Simulation summary

compound & symmetry & system & functional & remark & result & experiment \\
\hline
Zr$_{3}$ZnGa$_{3}$ (113) surface & Cmcm & - & r²SCAN & - & WF 4.35 eV & - \\
Ta$_{2}$GaC MAX phase (0001) surface & P6$_{3}$/mmc & - & r²SCAN & on the Ta side of (0001), with the saddle 0.42 eV below the gas & H$_{2}$O dissociation barrier starting from the gas-phase molecule at the r2SCAN level 0.00 eV & - \\
MgCdTeS (11$\bar{2}$0) surface & P3m1 & - & r²SCAN+rVV10 & - & ionization energy 5.52 eV & - \\
ScNi$_{2}$Ge (0001) surface & P6$_{3}$/mmc & non-spin-polarized & r²SCAN & - & γ$_{surf}$ 1.69 J/m2 & - \\
CuZn$_{2}$InSe$_{4}$ & I$\bar{4}$ & - & r²SCAN+rVV10 & - & enthalpy of formation -0.68 eV per atom & - \\
Y$_{2}$HfN$_{3}$ & Immm & point defect S$_{\mathrm{i}}$ & r²SCAN & with one N atom pushed out of its site & ΔV on adding one S atom 26.6 Å3 & - \\
La4Bi2O9 & P1 & carriers: electrons & HSE06 with spin-orbit coupling where it matters, over all directions & - & electron effective mass m* 1.58 m0 & - \\
Ruddlesden-Popper Ba2ZrO4 & I4/mmm & - & r²SCAN0 & - & net magnetization 0.00 μB per atom & - \\
C12N2F10 & C2/c & - & r²SCAN+rVV10 & - & average volume per atom 11.1 Å^3/atom & volume = 12.19 Å³/atom (298 K, diffraction) \\
Nb$_{2}$IrB$_{2}$ (221) surface & Pnnm & - & r²SCAN & - & WF 4.42 eV & - \\
Na$_{2}$CdGe$_{2}$Se$_{6}$ & Cc & - & HSE06 & - & theoretical bandgap energy 2.45 eV & - \\
Ag$_{8}$Cd$_{16}$Al$_{7}$HfO$_{32}$ & I$\bar{4}$2m & - & r²SCAN & - & theoretical bandgap energy 0.00 eV & - \\
Ni3Pt4 & R3 & - & r²SCAN & - & net magnetization 0.60 μB per atom & - \\
Zr$_{4}$AlSnC$_{2}$ (0001) surface & P$\bar{6}$m2 & sites: 1 & RPA, on RPBE's structures & - & RPA adsorption energy of H -1.44 eV & - \\
CuCr$_{2}$O$_{4}$ & I4$_{1}$/amd & double counting: fixed, kelvin: 600 & r²SCAN+DMFT at 600 K with a fixed double counting, paramagnetic & - & largest long-lived local moment along one axis in paramagnetic DMFT 2.86 μ_B & - \\
Sr$_{4}$Cu$_{2}$O$_{7}$ & P2$_{1}$/c & - & r²SCAN & - & energy to create one oxygen vacancy on a crystal facet 1.41 eV & - \\
MgZr(BO$_{3}$)$_{2}$ & R$\bar{3}$ & - & r²SCAN+rVV10 & - & average volume per atom 9.8 Å^3/atom & - \\
HfTe$_{3}$ & Cmcm & - & r²SCAN+rVV10 & - & average volume per atom 28.1 Å^3/atom & - \\
V$_{5}$Ge$_{3}$ (101) surface & I4/mcm & - & r²SCAN+rVV10 & - & WF 4.33 eV & - \\
CuSc$_{17}$Ir$_{6}$O$_{36}$ & P1 & - & r²SCAN & the magnetic order is undecided & net magnetization 0.03 μB per atom & - \\
AlS & P6$_{3}$/mmc & - & r²SCAN+rVV10 & - & modulus of elasticity in shear 21 GPa; elastic modulus 53 GPa & - \\
LiCrTiO4 & P4322 & - & r²SCAN+U & - & net magnetization 0.00 μB per atom & - \\
LiBi$_{3}$S$_{5}$ & C2/m & - & HSE06 & - & theoretical bandgap energy 1.74 eV & - \\
In$_{3}$BiTe & P2$_{1}$/m & - & r²SCAN+rVV10 & - & enthalpy of formation -0.11 eV per atom & - \\